[GGA-PBE] NbHf3N4 (P2/m): DOS within ~0.4 eV of EF = 0.347 states/eV per atom, E − E(C2/m order, 42% unlike pairs) = 12.41 meV atom⁻¹
[GGA-PBE] ordered Ta0.5Nb0.5N (Fdd2): DOS within ~0.4 eV of EF = 0.090 states/eV per atom
[revPBE] CrN (I4/mmm), (001) biaxial strain, ε = +1% (remark: doubtful): DOS within ~0.4 eV of EF = 0.530 states/eV per atom
[GGA-PBEsol] NbO2 (I4/mmm): DOS within ~0.4 eV of EF = 0.502 states/eV per atom
[GFN1-xTB (tight binding)] GaB3N2P2 (Cm), under biaxial strain of +2% in the (001) plane, other dimensions fixed: DOS within ~0.4 eV of EF = 0.120 states/eV per atom
[GGA-PBEsol] CSi11 (P3m1): DOS within ~0.4 eV of EF = 0.088 states/eV per atom
[GGA-PBE] Ni2PtGeSi2 (Pmm2): DOS within ~0.4 eV of EF = 0.281 states/eV per atom
[LDA] In4Ag6AuNi (Cm), under biaxial strain of +2% in the (010) plane, other dimensions fixed: DOS within ~0.4 eV of EF = 0.374 states/eV per atom
[GGA-PBE] V3Al3As8 (R3): DOS within ~0.4 eV of EF = 0.474 states/eV per atom, spin polarisation near the Fermi level = 82.44 %, maximum atom-resolved spin moment = 2.586 μB
[GGA-PBE] SbNb2AsO10 (Pm), (001) biaxial strain, ε = +2.4% (remark: doubtful): DOS within ~0.4 eV of EF = 0.122 states/eV per atom
[GGA-PBE] Pt2Fe3 (P4/mmm), ISPIN = 1: DOS within ~0.4 eV of EF = 1.978 states/eV per atom, energy relative to the ferromagnetically initialized state = 518.5 meV per Fe atom
[GGA-PBEsol] Si2CGe (P3m1), uniaxial strain ε = +1.5% along [1-100]: DOS within ~0.4 eV of EF = 0.224 states/eV per atom, strain-induced change in total energy = 1.182 meV atom⁻¹, uniaxial stress (+ tensile, − compressive) = 1.721 GPa
[GGA-PBE] ordered Ge0.5Si4.5C (P3m1): DOS within ~0.4 eV of EF = 0.093 states/eV per atom
[GGA-PBEsol] parkerite-type Bi2Pd3Se2, (010) biaxial strain, ε = +3%: DOS within ~0.4 eV of EF = 0.329 states/eV per atom, strain-induced change in total energy = 10.48 meV atom⁻¹, average in-plane stress (tensile positive) = 2.622 GPa
[GGA-PBE] Mo2HfN3 (P-6m2): DOS within ~0.4 eV of EF = 0.413 states/eV per atom
[LDA] Hf6CN5 (P-3m1), -1% uniaxial strain along [1-100]: DOS within ~0.4 eV of EF = 0.275 states/eV per atom
[r²SCAN] Cu6Ca2P5 (I4/mmm), (001) biaxial strain, ε = +2%: DOS within ~0.4 eV of EF = 0.190 states/eV per atom
[GGA-PBE] Ni3CoSi8 (Pm-3m), (001) biaxial strain, ε = +1% (remark: doubtful): DOS within ~0.4 eV of EF = 0.195 states/eV per atom
[GGA-PBE] GaIn6Sb7 (R3m), (0001) biaxial strain, ε = -1.6% (remark: doubtful): DOS within ~0.4 eV of EF = 0.054 states/eV per atom
[MS2] In (Cmme), pressure: 1 GPa: DOS within ~0.4 eV of EF = 0.458 states/eV per atom
[r²SCAN] Pt2Ge (Pnma): DOS within ~0.4 eV of EF = 0.227 states/eV per atom
[GGA-PBE] pyrite-type CoTe2: DOS within ~0.4 eV of EF = 0.728 states/eV per atom
[GGA-PBE] Pb3Ge13 (P3m1), pressure: 4 GPa: DOS within ~0.4 eV of EF = 0.165 states/eV per atom
[GGA-PBEsol] Au4Ag5Sb3 (P3m1): DOS within ~0.4 eV of EF = 0.279 states/eV per atom
[LDA] SnMn3N (R-3m), pressure: 12 GPa: DOS within ~0.4 eV of EF = 0.934 states/eV per atom, maximum atom-resolved spin moment = 1.120 μB [measured: SnMn3N (Pm-3m) at ambient pressure: ordered moment = 2.5 μB (powder, for Mn, 250 K, neutron diffraction)]
[PBE+D3] Cu2MgSr2Bi2O8 (I4/mmm), pressure: 3 GPa (remark: doubtful): DOS within ~0.4 eV of EF = 0.160 states/eV per atom
[GGA-PBE] Nb5N6 (P63/mcm), (10-10) biaxial strain, ε = -2.4%: DOS within ~0.4 eV of EF = 0.281 states/eV per atom, average in-plane stress (tensile positive) = -13.73 GPa
[PBE+D3] SbSn2 (P2), fixed PbSn2 cell (remark: doubtful): DOS within ~0.4 eV of EF = 0.552 states/eV per atom
[LDA] I, sheet: DOS within ~0.4 eV of EF = 0.504 states/eV per atom
[r²SCAN] NbTa6C7 (R-3m), pressure: 3 GPa: DOS within ~0.4 eV of EF = 0.302 states/eV per atom
[WC] Co9S8 (Fm-3m), (001) biaxial strain, ε = -1%: DOS within ~0.4 eV of EF = 0.402 states/eV per atom
[rSCAN] tetragonal MoO2: DOS within ~0.4 eV of EF = 0.361 states/eV per atom